Calculated properties

Nowotny–Juza MgLiAs, uniaxial [001] strain of +1.5% by PBE (remark: without LO-TO splitting) → top zone-centre optical mode 314 cm⁻¹
SrPbTi2O6 in Pmm2 by MACE-MPA-0 (machine-learned potential) (remark: without LO-TO splitting) → top zone-centre optical mode 744 cm⁻¹
TaNbSi (tantalum niobium silicide) in P3m1, #156 by PET-OMAD-S (machine-learned potential) (remark: without LO-TO splitting) → top zone-centre optical mode 457 cm⁻¹
t-HfO2, uniaxial [001] strain of +1.5% by PBEsol (remark: without LO-TO splitting) → top zone-centre optical mode 677 cm⁻¹ [experiment: unstrained HfO2 (P21/c): highest zone-centre phonon = 773 cm⁻¹ (Raman scattering)]